Calculated properties

Q: What does r2SCAN meta-GGA give for ordered Rb0.5Na0.5MgP (space group P4mm, #99)?
A: The atomic volume is 25.1 Å3/atom.

Q: What does rMS-RPBEl give for Rb2YbCl4 (space group I4/mmm)?
A: The atomic volume is 36.0 Å3/atom.

Q: What does DFT (PBEsol) give for L12 Pt3Al (+1.6% biaxial strain parallel to (110))?
A: The atomic volume is 14.8 Å3/atom.

As measured, unstrained MgAgSb (I-4c2) has a volume of 22.27 Å³/atom (diffraction).
Task: estimate the DFT (PBEsol) result for beta-magnesium silver antimonide (space group P4/nmm, #129) (+0.75% biaxial strain parallel to (100)).
Answer: atomic volume 21.9 Å3/atom

As measured, PtS (P42/mmc) has a volume of 18.36 Å³/atom (diffraction).
Q: What does r2SCAN meta-GGA give for tetragonal platinum(II) sulfide?
A: The atomic volume is 18.7 Å3/atom.

Q: What does r2SCAN meta-GGA give for Ga5AlP4Sb2 (space group Pmm2, #25) (+0.75% biaxial strain parallel to (001))?
A: The atomic volume is 23.1 Å3/atom.

In experiments on unstrained BN (F-43m), the volume is 5.91 Å³/atom (diffraction).
Q: What does DFT (PBEsol) give for wurtzite boron nitride ([11-20] axis strained uniaxially by -2.4%)?
A: The atomic volume is 5.8 Å3/atom.

Task: estimate the HSEsol result for NbNiPt (space group C2/c).
Answer: atomic volume 13.9 Å3/atom

Q: What does TM give for Ti4N5 (space group I4/m, #87)?
A: The atomic volume is 10.2 Å3/atom.

Task: estimate the HSE06 hybrid DFT result for KCdSbBrF5 (space group P1, #1).
Answer: atomic volume 23.3 Å3/atom

Task: estimate the r2SCAN meta-GGA result for Tl3NbO4 (space group Imm2, #44) (under 6 GPa pressure).
Answer: atomic volume 18.3 Å3/atom

Task: estimate the DFT (PBEsol) result for Ba3Sc4O9 (space group R-3, #148).
Answer: atomic volume 14.1 Å3/atom

In experiments on unstrained SiO2 (P3121), the volume is 12.58 Å³/atom (diffraction).
Q: What does AM05 give for SiO2 (silica) (space group P6_322, #182) ([0001] axis strained uniaxially by +1.6%)?
A: The atomic volume is 15.3 Å3/atom.

Task: estimate the PET-OMAD-S+D3(BJ) (machine-learned potential) result for ZnCd3Te4 (space group P3m1).
Answer: atomic volume 31.4 Å3/atom

Q: What does PET-OMat-S (machine-learned potential) give for ZrTaV4 (space group F-43m, #216)?
A: The atomic volume is 15.8 Å3/atom.

Q: What does DFT (PBEsol) give for Ni2CuAuSn8 (space group I4/mmm)?
A: The atomic volume is 21.5 Å3/atom.

Task: estimate the r2SCAN meta-GGA result for Ca3VO4 (space group Cmmm) (remark: not the ground state).
Answer: atomic volume 12.7 Å3/atom

Q: What does rev-vdW-DF2 give for Sn3Ge4C (space group P3m1, #156) (under 6 GPa pressure)?
A: The atomic volume is 23.1 Å3/atom.

Task: estimate the r2SCAN meta-GGA result for zinc-blende magnesium selenide (space group F-43m, #216) (-1.2% biaxial strain parallel to (111)).
Answer: atomic volume 25.9 Å3/atom

Task: estimate the vdW-DF2 result for Li2SnF6 (lithium hexafluorostannate) (space group P-31m, #162).
Answer: atomic volume 11.3 Å3/atom

As measured, unstrained Sc2Si2O7 (C2/m) has a volume of 11.47 Å³/atom (diffraction).
Q: What does MACE-MPA-0+D3(BJ) (machine-learned potential) give for thortveitite-type scandium disilicate ([001] axis strained uniaxially by -0.5%)?
A: The atomic volume is 11.6 Å3/atom.

Q: What does DFT-LDA give for LaYNiCu (space group Amm2, #38)?
A: The atomic volume is 20.7 Å3/atom.

Task: estimate the MS1 result for L12 NbRu3.
Answer: atomic volume 14.4 Å3/atom

Q: What does r2SCAN meta-GGA give for ordered MgS0.8Te0.2 (space group I-4m2, #119) (+1% biaxial strain parallel to (001))?
A: The atomic volume is 24.7 Å3/atom.